Simulation summary

Within HSE03, Sn₅PbSe₆ (C2/m) is found to have a mean atomic volume of 27.6 Å3/atom.
Within HSE06 hybrid DFT, FeZr2 (I4/mcm) is found to have a mean atomic volume of 18.5 Å3/atom. Measurements on it find a volume of 19.01 Å³/atom (diffraction).